* HfTi5N6 in C2/m, No. 12, (100) face, 13.6 Å thick: GGA-PBEsol ⟨dNN⟩ 2.053 Å, slab thickness d between the centres of the outermost atoms 12.00 Å, shortest nearest-neighbor distance 1.965 Å
* ordered Ta0.5Nb0.5C in R-3m, No. 166: r²SCAN DOS within ~0.2 eV of EF 0.330 states/eV per atom, average vF 7.687 10⁵ m/s
* Sn2S3Te in R-3m: GGA-PBEsol lattice parameter along the a axis 7.723 Å, cell length c 17.76 Å
* CoAuSi4 in R-3m, No. 166, (11-20) face, 5.9 Å thick: GGA-PBE ⟨dNN⟩ 2.312 Å, slab thickness d between the centres of the outermost atoms 4.130 Å, shortest nearest-neighbor distance 2.241 Å
* GeSSe, neutral Ge vacancy in a sheet, 48-atom cell, from the pure elements: GGA-PBE formation energy E_f 1.67 eV
* wurtzite CdTe in P63mc, (10-10) surface, 4.0 Å film: r²SCAN IP 5.56 eV [lab value: CdTe (F-43m): ionisation energy 5.7 eV]
* zinc-blende MgSe in F-43m, Au substituting for Mg, 1 in 27: GGA-PBEsol substitution energy 3.68 eV
* B20 PtAl: r2SCAN+rVV10 calculated E_gap 0.00 eV [lab value: band gap 0 eV (a metal, no gap)]
* Y3AlN4 in P-43m, neutral Al vacancy, 32-atom cell, from the pure elements: GGA-PBE (remark: doubtful: it includes the strain energy of another functional's geometry) formation energy E_f 6.43 eV
* In3Ga4AlP8 in Pm, No. 6, Ru_Ga (site 2 of 4), 1/8 substitution: r2SCAN+D3(BJ) (remark: doubtful: it includes the strain energy of another functional's geometry) substitution energy 1.61 eV
* TaW2MoP4 in Pmm2, No. 25, Nb_W (site 2 of 2), x_Nb = 25%: GGA-PBE lattice parameter along the a axis 3.272 Å, unit-cell edge length b 6.500 Å, cell length c 5.664 Å, ⟨dNN⟩ (dopant site, 6-fold coordination) 2.512 Å, per-atom volume change ΔV/V0 1.079 %
* NaCrSe2 in R-3m, No. 166, (11-20) face, 7.4 Å thick: GGA-PBEsol vacuum work function 4.10 eV
* mercury(II) sulfide (HgS) in P6_3mc, No. 186, (10-10) face, 7.4 Å thick: HSE06 electron affinity 4.84 eV
* CoPd2Ni in Pmm2, No. 25: EAM (force field) volume per atom 13.2 Å^3/atom
* ordered Sc0.5In0.5N in Pmm2, No. 25, C_N (site 5 of 6), x_C = 16.7%: WC (remark: doubtful) net spin magnetisation per cell 0.209 μ_B, maximum atom-resolved spin moment 0.112 μ_B
* zirconium(IV) molybdate (ZrMo2O8), Nb_Mo in a sheet, x_Nb = 25%: HSE06@PBE (remark: doubtful) electron affinity 7.61 eV